compound	symmetry	theory	result	observed
CaSeO4 (calcium selenate)	P-43m, #215	r²SCAN	magnetic moment 0.00 μB/atom	-
Ba3In4O9	R32	r²SCAN	magnetic moment 0.00 μB/atom	-
Mo2O2BrCl5	P21, #4	r2SCAN+U+rVV10	density 3.38 g/cm³; energy above competing phases 52 meV/atom	-
La6MnTe2	P-62m, #189	r²SCAN	largest atomic moment 4.04 μB; magnetisation 0.01 T; size of the spin polarisation at Fermi level 2 %; lead of parallel spins over the best other order 15 meV per magnetic atom	-
Ta3C	P21/m, #11	r²SCAN	formation energy -0.41 eV/atom	-
SrY2O4 (strontium yttrium oxide)	P-6, #174	r²SCAN	volume 14.7 Å³/atom	SrY2O4 (Pnma): volume 14.58 Å³/atom (diffraction)
Cd8Ru3Nb5O28	C2, #5	HSE	theoretical least direct gap 1.95 eV	-
NaBaAlWO6(001) slab	P1, #1	r²SCAN	surface energy 0.58 J/m2	-